Computed values

HSE06@PBE run on ordered PbSe₀.₅Te₀.₅ in R-3m finished: calculated minimum direct band gap = 0.784 eV [experimental value: PbSe0.5Te0.5 (alloy, Fm-3m): band gap 0.3 eV (300 K, optical gap)]
HSEsol run on La₃YO₆ in P3m1, biaxially strained by +0.5% in the (0001) plane finished: calculated minimum direct band gap = 5.435 eV
GGA-PBE run on Au₄N₃Cl₃ in C2 (remark: doubtful: the gap is so narrow that the bands may be crossed or inverted) finished: calculated minimum direct band gap = 0.377 eV
HSE06@PBE run on SrBiSe₂F, 2D slab, at the lattice parameters of SrBiS₂F finished: calculated minimum direct band gap = 1.129 eV
r2SCAN+rVV10 run on PbSi₅N₈ in R-3m, at the lattice parameters of GeSi₅N₈ finished: calculated minimum direct band gap = 1.793 eV
GGA-PBEsol run on Si2N2O in Cmc21 finished: calculated minimum direct band gap = 4.936 eV
PBE0@PBE run on K₃TaO₈ in I-42m, biaxially strained by +0.8% in the (001) plane finished: calculated minimum direct band gap = 6.483 eV
HSE06@PBE run on α-LiFeO2-type LiInO₂, biaxially strained by -3.6% in the (001) plane finished: calculated minimum direct band gap = 4.159 eV
PBE0@PBE run on Sr₂ZnMoO₆ in Fm-3m, biaxially strained by +2.25% in the (110) plane finished: calculated minimum direct band gap = 4.805 eV
TPSS run on NaLaHf₂O₆ in Fm-3m finished: calculated minimum direct band gap = 3.360 eV
HSE06@PBE run on HfSnO₄ in P4/mmm, at 8 GPa finished: calculated minimum direct band gap = 2.744 eV
HSE06@PBE run on BaTeSe in Fmmm, (010)-plane biaxial strain: +1%, cell clamped out of plane finished: calculated minimum direct band gap = 1.797 eV
PBE+D3(BJ) run on GaAl₅As₆ in P3m1, at the lattice parameters of GaAl₅P₆ finished: calculated minimum direct band gap = 1.948 eV
HSE06@PBE run on ordered CdSe₀.₅Te₀.₅ in P3m1, biaxially strained by +1.5% in the (0001) plane finished: calculated minimum direct band gap = 0.868 eV
HSE06@PBE run on ordered Ge₀.₂₅Si₀.₇₅ in R3m, at 0.5 GPa finished: calculated minimum direct band gap = 1.682 eV
PBE0 run on Al₃BP₄ in P-43m finished: calculated minimum direct band gap = 2.643 eV